compound, symmetry, case, method, remark, ΔEf [eV per atom], experiment
Ta4Rh4Ga2BiSb, I-4, -, DFT (PBEsol), -, -0.38, -
CrReNi8, "P4/m, tetragonal", -, BEEF-vdW, -, -0.01, -
Al3GaS4Te2, Cm, -, HSE06 hybrid DFT, -, -0.84, -
Ga5SbAs4, "I-4, tetragonal", -, r2SCAN+SOC, -, -0.40, -
W2Se3Te, "P-6m2, hexagonal", -, rVV10, -, -0.31, -
CaLaIrCu, "Amm2, orthorhombic", -, MACE-MPA-0 (machine-learned potential), -, -0.43, -
In4P3N, "Cm, monoclinic", -, r2SCAN+D4, -, -0.19, -
TlPO4, "I-4, tetragonal", -, WC, -, -1.55, -
SrCaAuSb, F-43m, -, HSE06 hybrid DFT, -, -0.95, -
CuV2Te4, "C2/m, monoclinic", -, r2SCAN meta-GGA, -, -0.40, -
AgAlSeTe, "I2_12_12_1, orthorhombic", -, DFT (PBEsol), -, -0.42, -
HfNbZn6, "P4/mmm, tetragonal", -, HSE06 hybrid DFT, -, -0.17, -
Zr2Pd4ZnAl, "P-3m1, trigonal", -, BEEF-vdW, -, -0.67, -
TiCo4Al3, "I4/mmm, tetragonal", -, r2SCAN meta-GGA, -, -0.56, -
Ti3TaGe2, "P-3m1, trigonal", -, r2SCAN meta-GGA, -, -0.54, -
SrGaAlS4, "P4/nbm, tetragonal", -, MACE-MPA-0 (machine-learned potential), -, -1.31, -
Cs2SnSe3, "Cmcm, orthorhombic", -, r2SCAN meta-GGA, -, -1.05, -
PrCoSi, "P4/nmm, tetragonal", -, r2SCAN meta-GGA, doubtful, -0.65, -
AlLa2Y, "P4/mmm, tetragonal", -, PET-OMAD-S (machine-learned potential), doubtful: it relaxed to a cell whose proportions differ from the given one's by over 8%, -0.07, -
Rb3ScBr6, R-3, -, SevenNet-0 (machine-learned potential), -, -1.90, -
MoW3O12, Pm, -, r2SCAN meta-GGA, -, -2.25, -
NaLuPoTe, R3m, 1 + 1 superlattice, r2SCAN+D3(BJ)-ATM+SOC, -, -1.30, -
Zr5CN4, P-6m2, -, SCAN, doubtful: it includes the strain energy of another functional's geometry, -1.34, -
Tb2O2S, "P-3m1, trigonal", -, r2SCAN meta-GGA, -, -3.38, "formation enthalpy -1763 kJ/mol (powder, average of compiled experimental values)"